Computed values

Calculations on the (110) surface of ZrPtGe [F-43m] (6.5 Å film) with r²SCAN yield a work function of 4.04 eV.
With r2SCAN+rVV10, we obtain for a substitutional Al impurity at the Ge site (Al_Ge) (site 3 of 3) in a sheet of GeAs (germanium monoarsenide) (16.7% Al-doped) a work function of 5.65 eV.
With GGA-PBE, we obtain for the (11-20) hexagonal VMoN2 surface [P6_3/mmc] (4.2-Å-thick slab) a work function of 3.87 eV.
Calculations on the (001) surface of C49 HfSi2 [Cmcm] (7.3 Å film) with GGA-PBEsol yield a work function of 4.34 eV. As measured, HfSi2 (Cmcm) has a work function of 4.51 eV (298 K).
With GGA-PBEsol, we obtain for the (110) orthorhombic ordered Zr0.5Ti0.5Si2 surface [F222] (8.5-Å-thick slab) a work function of 4.04 eV.
With PBE+D3(BJ), we obtain for the (010) orthorhombic LiAuAsCl surface [Pmmn] (9.5-Å-thick slab) a work function of 4.58 eV.
Calculations on the (10-10) surface of Hf2CH [R-3m] (5.7 Å film) with DFT-LDA yield a work function of 3.74 eV.
With r²SCAN, we obtain for the (010) monoclinic CSi7 surface [Cm] (9.1-Å-thick slab) a work function of 5.00 eV.
With revPBE, we obtain for the (001) monoclinic RuNiGe2 surface [P2_1] (9.5-Å-thick slab) a work function of 4.19 eV.
With GGA-PBEsol, we obtain for the (100) monoclinic Hf4PtCd surface [C2/m] (17.3-Å-thick slab) a work function of 4.20 eV.
Calculations on the (110) tetragonal ordered Ta0.5Nb0.5C surface [P4/mmm] (6.7-Å-thick slab) with optB88-vdW yield a work function of 3.82 eV.
Calculations on the (110) L10 iron platinum surface (5.7-Å-thick slab) with GGA-PBEsol yield a work function of 5.15 eV.
Calculations on the (111) surface of Al [Fm-3m] (9.3 Å film) with DFT-LDA yield a work function of 4.19 eV. In experiments on it, the work function is 4.25 eV (fcc, (111) face).
With GGA-PBEsol, we obtain for the (0001) hexagonal YGa3 surface [P6_3/mmc] (6.8-Å-thick slab) a work function of 3.60 eV.
With DFT-LDA, we obtain for the (101) CuAl2-type Zr2Ni surface (4.0-Å-thick slab) a work function of 3.80 eV.
With r²SCAN, we obtain for the (10-10) NiAs-type vanadium monophosphide surface (5.3-Å-thick slab) a work function of 4.96 eV.